[DFT (r2SCAN)] ThHf5N8 (thorium hafnium nitride) (space group P4332, no. 212), (100)-oriented surface: surface energy = 1.42 J/m²
[G₀W₀@r2SCAN] BeSiAs2 (space group Pmc21, no. 26), start: r²SCAN: least direct gap by G0W0 from r2SCAN = 1.85 eV, excess of the least direct gap over the band gap by G0W0 from r2SCAN = 0.27 eV
[DFT (r2SCAN)] Ni4Si7P (space group P-43m): bulk modulus = 160 GPa
[DFT (r2SCAN)] VZn intermetallic (space group Cmme, no. 67): volume = 13.5 Å³ per atom
[DFT-PBEsol] C15 ScFe2: shear modulus = 73 GPa, Young's modulus = 189 GPa
[hybrid DFT (HSE06)] CuHgBe2GaTe5 (space group C2221, no. 20): calculated band gap = 1.63 eV
[DFT (r2SCAN)] Hf4TiTa2C6O2 (space group P-3m1): formation energy = -1.45 eV per atom
[r2SCAN+rVV10] Mg4ON2 (space group Fd-3m, no. 227), (100)-oriented surface (remark: may be polar): surface energy = 1.68 J/m²
[r2SCAN+rVV10] LiBiMg4Te3 (space group R3m): formation energy = -0.81 eV per atom
[DFT (r2SCAN)] ordered Mg0.5Zn0.5RuSi (space group P-4m2, no. 115): formation energy = -0.34 eV per atom
[r2SCAN+rVV10] Sr3Cr4P4 (strontium chromium phosphide) (space group I4/mmm, no. 139): magnetic moment = 0.00 μB per atom
[DFT (r2SCAN)] FeRh intermetallic (space group P4/nmm, no. 129): volume = 13.4 Å³ per atom; vs expt.: FeRh (Pm-3m): volume 13.41 Å³/atom (diffraction)
[DFT (r2SCAN)] Co2TaAl (space group P4/mmm), (111) surface: work function = 4.51 eV
[DFT (r2SCAN)] BaSO4 (space group Pnma), (001) surface: surface energy = 0.41 J/m²
[r2SCAN+U] GaTi15O32 (gallium titanium oxide) (space group Cm, no. 8): bulk modulus = 191 GPa
[r2SCAN+rVV10] ordered Cs0.5Rb0.5CO2 (space group P21/c, no. 14), (11-1)-oriented surface: surface energy = 0.36 J/m²